Task: estimate the r2SCAN+rVV10 result for a two-dimensional crystal of H2FeO2 (-1% biaxial strain in its plane).
Answer: maximum local spin moment 3.678 μ_B

Q: What does DFT (PBE) give for cubic CaMnO3?
A: The maximum local spin moment is 2.636 μ_B.
Experiment gives CaMnO3 (Pnma) an ordered moment of 2.6 μB (for Mn).

Task: estimate the PBE+U result for K3VO3 (space group P2_13).
Answer: maximum local spin moment 0.000 μ_B

Q: What does DFT-LDA give for Ti3VO8 (space group P-4m2) (+3% uniaxial strain along [001])?
A: The maximum local spin moment is 1.035 μ_B.

Task: estimate the PBE+U result for LiCoPtO4 (space group Imma).
Answer: maximum local spin moment 0.000 μ_B

Task: estimate the r2SCAN meta-GGA result for Ba5Fe2RuO10 (space group I4/mmm).
Answer: maximum local spin moment 3.830 μ_B

Q: What does PW91 give for MgNi3O4 (space group R-3m) (at 6 GPa)?
A: The maximum local spin moment is 1.333 μ_B.

Q: What does HSE06 hybrid DFT give for a two-dimensional crystal of MgCuCl4?
A: The maximum local spin moment is 0.667 μ_B.

Task: estimate the r2SCAN meta-GGA result for Cs4VO4 (space group C2/c).
Answer: maximum local spin moment 0.890 μ_B

Q: What does HSE03 give for VCuI2F (space group P2/m) (on the lattice of VCuBr2F)?
A: The maximum local spin moment is 2.037 μ_B.

Task: estimate the DFT (PBEsol) result for a two-dimensional crystal of NdLaBr4 (+6% biaxial strain in its plane).
Answer: maximum local spin moment 3.466 μ_B, strain energy 60.67 meV atom⁻¹ and average in-plane stress (tensile positive) 3.297 N/m

Q: What does rev-vdW-DF2+U give for MnZnTe2 (space group Cm) (+1.5% biaxial strain in the (010) plane)?
A: The maximum local spin moment is 4.537 μ_B.

Task: estimate the PBEsol+U result for ilmenite-type MnNiO3 (+0.8% biaxial strain in the (0001) plane).
Answer: maximum local spin moment 2.941 μ_B
As measured, unstrained MnNiO3 (R-3) has an ordered moment of 2.2 μB (for Mn, neutron diffraction).

Task: estimate the PBE+U result for Na4Cr6TlO12 (space group P-1).
Answer: maximum local spin moment 2.970 μ_B

Task: estimate the DFT (PBE) result for FeRh6B3 (space group Cm).
Answer: maximum local spin moment 2.730 μ_B

Q: What does DFT (PBEsol) give for Ca2LaRuO6 (space group R-3) (on the lattice of Sr2LaRuO6)?
A: The maximum local spin moment is 1.985 μ_B.

Task: estimate the DFT (PBEsol) result for BaFe2S4 (space group P6_322) (+2% uniaxial strain along [11-20]).
Answer: maximum local spin moment 2.724 μ_B, strain energy 1.154 meV atom⁻¹ and σ (uniaxial, tension positive) 0.837 GPa

Q: What does PBE+D3(BJ) give for CdCl2-type NiCl2 (space group R-3m) (-4.5% biaxial strain in the (0001) plane)?
A: The maximum local spin moment is 1.424 μ_B, the strain energy is 33.33 meV atom⁻¹ and the ⟨σ∥⟩ (tension positive) is -6.199 GPa.
Measurements on unstrained NiCl2 (R-3m) find an ordered moment of 2.11 μB (for Ni).

Q: What does DFT (PBEsol) give for EuZrO2S (space group P4/mmm)?
A: The maximum local spin moment is 6.618 μ_B.

Task: estimate the PBE+U result for KEu2GaP2 (space group Ibam).
Answer: maximum local spin moment 6.720 μ_B

Task: estimate the DFT-LDA result for CrI2 (space group P2_1) (-3% uniaxial strain along [100], other dimensions held).
Answer: maximum local spin moment 3.857 μ_B
Experimentally, unstrained CrI2 (Cmc21) has an ordered moment of 2.95 μB (for Cr, 8 K, time-of-flight neutron powder diffraction).

Task: estimate the SCAN result for antiperovskite MgCo3C.
Answer: maximum local spin moment 1.320 μ_B

Q: What does r2SCAN meta-GGA give for NiMoO3F2 (space group Cmcm)?
A: The maximum local spin moment is 1.760 μ_B.

Task: estimate the PBE+U result for Sr4Ni6MoO16 (space group Fmm2).
Answer: maximum local spin moment 2.040 μ_B